DFT (LDA) gives GaAl3N3P (Cm) (+1.5% biaxial strain in the (010) plane) a calculated band gap of 0.00 eV.

DFT-PBEsol gives FrKI2 (R-3m) (+3% biaxial strain in the (0001) plane) (remark: without LO-TO splitting) a highest zone-center phonon of 95 cm⁻¹.

PET-OMat-S (machine-learned potential) gives LiCeS2 (R-3m) a volume of 22.2 Å³ per atom.

AM05 gives Fe3GaSi2 (P6/mmm) (+0.8% biaxial strain in the (0001) plane) a density of states within about 0.4 eV of the Fermi level of 0.560 states/eV per atom and a largest spin moment on one atom of 1.544 μB.

DFT-PBEsol gives Sc3Zn2Sn (P4/mmm) an elastic constant C33 of 109.8 GPa, an elastic constant C44 of 59.61 GPa, a Drude plasma energy (mean over directions) of 2.841 eV, a Drude plasma energy (in the basal plane) of 3.183 eV, a Drude plasma energy (along c) of 1.985 eV and a resistivity times mean free path, ρλ (mean over directions) of 21.79 10⁻¹⁶ Ω m².

DFT-HSE06 gives Sr3Co2O6 (I4/mmm) a largest spin moment on one atom of 2.065 μB.

PET-OMat-S (machine-learned potential) predicts that V2Ti2CN (Pm) (remark: without LO-TO splitting) has a highest zone-center phonon of 687 cm⁻¹.

DFT-r2SCAN gives CaTiGa (P4/nmm) a resistivity times mean free path, ρλ (along c) of 64.98 10⁻¹⁶ Ω m².

SOGGA11 predicts that Fe6In5Pb (Immm) has a volume of 19.3 Å³ per atom.

DFT-r2SCAN gives BaCaMg (I4mm) a density of states within about 0.2 eV of the Fermi level of 1.045 states/eV per atom and a mean Fermi velocity of 3.404 10⁵ m/s.

DFT-r2SCAN predicts that Y2NbVO8 (I-4) has a formation energy of -3.41 eV per atom.

r²SCANh predicts that LuAgSSe (R-3m) has a calculated band gap of 2.37 eV.

WC gives Sc3BC3 (P4/mmm) a density of states within about 0.2 eV of the Fermi level of 0.311 states/eV per atom.

GFN1-xTB (tight binding) gives InGa4As2P3 (R3m) a volume of 23.4 Å³ per atom.

r²SCAN+D3(BJ) gives GeSiC2 (P-6m2) (remark: doubtful: two programs disagree under rev-vdW-DF2) a lattice thermal conductivity along the c axis at 300 K of 2.119 W/(m K).

DFT-PBEsol predicts that Hg2Ge2P3Bi (C2) (remark: without LO-TO splitting) has a highest zone-center phonon of 348 cm⁻¹.

vdW-DF gives SrAl2O4 (P21/m) a calculated band gap of 4.64 eV. Experimentally, SrAl2O4 (P21) has a band gap of 6.5 eV.

vdW-DF-cx predicts that Sn3C5 (P-43m) has a formation energy of 1.11 eV per atom.

DFT-r2SCAN gives ordered chalcopyrite ZnSnP2 a lowest optical phonon at the zone centre (negative if imaginary) of 86.20 cm⁻¹.

DFT (LDA) predicts that Sr6Sb2AsBr3 (C2/m) (remark: doubtful: it includes the strain energy of another functional's geometry) has a formation energy of -1.63 eV per atom.

DFT (LDA) gives CdAlAsSe (R3m) a formation energy of -0.50 eV per atom.

GFN1-xTB (tight binding) predicts that ZrTi2Se6 (R-3) (+4.5% biaxial strain in the (0001) plane) (remark: doubtful: it relaxed to a cell whose proportions differ from the given one's by over 8%) has a density of states within about 0.2 eV of the Fermi level of 2.013 states/eV per atom, an energy relative to the unstrained cell of 25.98 meV/atom and a mean in-plane stress, positive in tension of 3.957 GPa.

DFT-PBEsol predicts that Cd3SnS4 (I-42m) (remark: without LO-TO splitting) has a highest zone-center phonon of 278 cm⁻¹.

DFT-PBEsol predicts that Ba4Hf3PbO12 (P4/mmm) (remark: without LO-TO splitting) has a highest zone-center phonon of 739 cm⁻¹.

DFT (LDA) predicts that Al2SiS (I-42d) has an elastic Debye temperature of 472.6 K.

PET-OMat-S (machine-learned potential) gives VCu (Pm-3m) a volume of 13.0 Å³ per atom.

MACE-MPA-0 (machine-learned potential) gives Zr4SnC2Se (P-6m2) a bulk modulus of 147 GPa.

DFT-HSE06 gives MgTaGe (P4/nmm) a density of states within about 0.2 eV of the Fermi level of 0.304 states/eV per atom.

PET-OMat-S (machine-learned potential) predicts that Na2H2I3Br (Fmm2) has a lowest optical phonon at the zone centre (negative if imaginary) of -28.56 cm⁻¹.

PET-MAD-S 1.6 (machine-learned potential) predicts that Li2ScBiTe4 (P2/m) has a formation energy of -0.98 eV per atom.

PET-MAD-S 1.6 (machine-learned potential) predicts that Pb7Se5Te2 (R-3m) has a bulk modulus of 44 GPa.

DFT-HSE06 predicts that La3AuN3 (P4/mmm) has a density of states within about 0.2 eV of the Fermi level of 0.220 states/eV per atom.